Calculated properties

crystal & symmetry & case & experiment & functional & remark & theoretical band gap [eV] \\
\hline
YScGaN$_{3}$ & Imm2, no. 44 & - & - & LDA & - & 0.81 \\
KLiHI & P4mm, no. 99 & - & - & PBE & - & 3.88 \\
GaAl$_{2}$As$_{3}$ & P3m1, no. 156 & ε$_{biax}$ = -2.4% in the (0001) plane & - & HSE06 & - & 1.84 \\
wurtzite SiGe & - & - & Si0.5Ge0.5 (alloy, amorphous): optical gap = 1.43 eV (film, hydrogenated a-Si,Ge:H, about 50 at.% Ge, magnetron sputtered, Tauc plot) & LDA & - & 0.25 \\
1T-PtTe$_{2}$ & - & - & PtTe2 (1T monolayer, P-3m1): band gap = 0.51 eV (monolayer, film, scanning tunneling spectroscopy) & HSE06 & - & 0.00 \\
B3 AlAs & - & - & band gap = 2.17 eV (298 K) & PBE0@PBE & - & 2.78 \\
Y3Sc2In3N8 & Pm & -1.5% uniaxial strain along [010] & - & HSEsol & - & 2.24 \\
GaP$_{2}$N$_{3}$ & Cmcm, no. 63 & - & - & LDA & - & 0.00 \\
SrAl$_{2}$HfO$_{6}$ & P4/mmm, no. 123 & pressurized to 1.5 GPa & - & optB88-vdW & - & 2.10 \\
NaCl-type InTe & - & pressurized to 1 GPa & InTe (I4/mcm) at ambient pressure: band gap = 0.22 eV (polycrystal, optical absorption) & LAK & - & 0.00 \\
In$_{2}$PBi & R3m, no. 160 & - & - & PBEsol+D3(BJ) & - & 0.00 \\
MgZnSnSiO$_{6}$ & R3, no. 146 & at the lattice parameters of MgZnGeSiO$_{6}$ & - & PBE0@PBE & - & 5.69 \\
MgF$_{2}$ & Imma, no. 74 & Imma symmetry before relaxation & MgF2 (P42/mnm): band gap = 12.4 eV (reflectance) & HSE06@PBE & - & 8.57 \\
Ga$_{7}$P$_{4}$Sb$_{3}$ & Cm, no. 8 & Cm ordering, 33% unlike pairs & - & HSE06 & - & 1.07 \\
Pb3S2Se & P3m1 & at 4 GPa & - & PBE & - & 0.39 \\
MgHfO$_{3}$ & R3c, no. 161 & - & - & PBEsol & - & 5.20 \\
InGaPAs & P3m1, no. 156 & - & - & HSEsol & - & 1.05 \\
2H-AgGaO$_{2}$ & - & - & AgGaO2 (α, delafossite, R-3m): band gap = 2.38 eV & GW (G0W0 from PBEsol) & - & 1.65 \\
HfSiO$_{4}$ & P2$_{1}$, no. 4 & - & HfSiO4 (amorphous): band gap = 6.0 eV & r2SCAN & - & 5.28 \\
CoIrSi4 & R-3m & - & - & PBE & - & 0.00 \\
Al2GaInN4 & P3m1, no. 156 & - & - & optB86b-vdW & - & 0.95 \\
calcite-type InBO$_{3}$ & - & ε$_{biax}$ = -1.5% in the (10-10) plane & unstrained InBO3 (calcite type, R-3c): band gap = 5.3 eV (powder) & mBJ & - & 5.05 \\
CuAlAsI & R3m, no. 160 & - & - & PBE+D2 & - & 0.00 \\
In$_{2}$PAs & Pmn2$_{1}$, no. 31 & +1% uniaxial deformation along [100] & - & RPBE & doubtful: so small a gap may close between the k-points & 0.05 \\